DFT results

- LiCsClI [R3m]: PBE theoretical density 3.539 g/cm³, mean NN distance 3.102 angstrom, cell length a 4.546 angstrom, length of lattice vector c 23.77 angstrom, mean distance between the lithium site and the 6 closest atoms 3.020 angstrom
- MgZn [P-6m2], -0.75% biaxial strain in the (0001) plane: LDA strain component in the direction normal to (0001) 0.528 %
- zirconium orthogermanate [I4̄m2]: PBEsol Hill shear modulus 54.60 GPa, polycrystalline Young's modulus (Hill) 148.8 GPa, elastic tensor component C11 307.4 GPa, elastic tensor component C12 100.1 GPa, elastic tensor component C13 136.7 GPa
- Sn₂FeMn₅ [Amm2], uniaxially strained by +2% along [010]: PET-OMat-S (machine-learned potential) average volume per atom 13.2 Å3/atom
- Li₅PO [F4̄3m]: PBEsol average volume per atom 14.3 Å3/atom
- Nb₂SnNiO₈ [C2/m], using the NiSnV₂O₈ cell parameters: LDA net magnetization 0.17 μB/atom
- PbK₄O₄ [P1̄]: PBEsol average volume per atom 20.5 Å3/atom; vs experiment: volume 20.79 Å³/atom (diffraction)
- wurtzite aluminium nitride, uniaxially strained by +3% along [112̄0]: PBEsol static dielectric constant ε_0 8.9; vs experiment: unstrained AlN (wurtzite, P63mc): static permittivity 9.14 (quoted from earlier experiment)
- MoWSSe₃ [P3m1], uniaxially strained by +1.6% along [112̄0]: PBE0@PBE calculated direct band gap 2.377 eV
- In4GaAlN6 [Cm]: HSE06@PBE calculated electronic band gap 1.24 eV
- HgPd₃C [Pm3̄m]: optB88-vdW calculated electronic band gap 0.00 eV
- sulvanite-type Cu3TaS4 [P-43m]: PBEsol bulk modulus K 46 GPa
- TiGeSi [F222], ε = -3% along [001], all other strain components zero: PBE N(E) within ~0.2 eV of E_F 0.340 states/eV per atom, E_strained − E_unstrained 16.59 meV/atom, stress along the uniaxial loading direction (positive for tension) -11.89 GPa
- In2TeSe [R3m]: rVV10 frequency of the lowest Γ-point optical mode (negative values denote imaginary frequencies) 34.35 cm^-1
- CaF2-type cobalt disilicide: PBEsol elastic tensor component C44 93.59 GPa, Poisson's ratio (Voigt–Reuss–Hill average) 0.333, longitudinal wave velocity of the polycrystalline aggregate 7.576 km/s, isotropic aggregate V_S 3.792 km/s, θ_D from elastic constants 545.8 K; vs experiment: C44 84 GPa (single crystal, 298 K, ultrasonic), Debye temperature 520 K (calorimetric, low-temperature specific heat)
- TaInS2 [P-6m2]: PBE formation energy -0.93 eV atom⁻¹
- SnZnPAs [I2₁2₁2₁], (001) in-plane biaxial strain of -3%: PBE cell length a 5.626 angstrom, b-axis lattice constant 5.655 angstrom, length of lattice vector c 12.03 angstrom, theoretical density 5.035 g/cm³, mean NN distance 2.440 angstrom, shortest Zn–neighbor distance in the first coordination shell 2.371 angstrom
- FeCs₂O₂ [Ibam]: PBE+U formation energy -1.35 eV atom⁻¹
- orthorhombic barium plumbate, uniaxially strained by +0.5% along [100]: PBEsol E_strained − E_unstrained 0.137 meV/atom, stress along the uniaxial loading direction (positive for tension) 0.769 GPa
- PbInTi₆ [P6̄m2], (112̄0) in-plane biaxial strain of -1%: PET-OMAD-S (machine-learned potential) E_strained − E_unstrained -0.223 meV/atom, average in-plane stress (σ_xx + σ_yy)/2 (tensile > 0) -0.292 GPa
- SbBiNAs [R3m]: LDA average volume per atom 21.1 Å3/atom
- ordered EuCd₀.₅Zn₀.₅ [P4/mmm], external pressure of 2 GPa: LDA (VWN) highest spin magnetic moment among all atomic sites 6.733 μB
- SnGe₂SiO₈ [Cmmm]: SCAN harmonic mean of the directional hole effective masses 1.420 m0
- BiMnSe3 [C2/m]: rev-vdW-DF2 theoretical density 6.744 g/cm³, mean NN distance 2.554 angstrom, cell length a 6.748 angstrom, b-axis lattice constant 11.56 angstrom, length of lattice vector c 6.684 angstrom, cell angle beta (conventional cell) 108.8 degrees
- KCsHCl [P4mm], uniaxially strained by +1.2% along [001]: PBEsol cell length a 4.353 angstrom, length of lattice vector c 6.992 angstrom, theoretical density 2.612 g/cm³, mean NN distance 2.881 angstrom, shortest H–neighbor distance in the first coordination shell 2.651 angstrom, longest H–neighbour distance in the first coordination sphere 2.651 angstrom
- ordered GaP₀.₅As₀.₅ [F4̄3m]: HSE06@PBE calculated electronic band gap 1.92 eV; vs experiment: GaP0.5As0.5 (alloy, F-43m): band gap 2.05 eV
- Ti2N2O [Cmc21]: SevenNet-l3i5+D3(BJ) (machine-learned potential) average volume per atom 16.3 Å3/atom
- Ni₂PbO₃ [Cmmm], using the PbPd₂O₃ cell parameters: LDA net magnetization 0.27 μB/atom
- Ga₂InPAs₂ [Imm2], -3% biaxial strain parallel to (001), zero out-of-plane strain: PBE harmonic mean of the directional hole effective masses 0.125 m0
- Sn₂GeSiO₈ [Pm]: SevenNet-0+D3(BJ) (machine-learned potential) bulk modulus K 222 GPa
- TaTiGe₂ [Pmm2], (100) in-plane biaxial strain of -2%: PBEsol average volume per atom 15.9 Å3/atom
- CoMnTa₆C₈ [C2/m], (100) in-plane biaxial strain of +2%: PBEsol longest Co–neighbour distance in the first coordination sphere 2.067 angstrom, strain component in the direction normal to (100) -1.759 %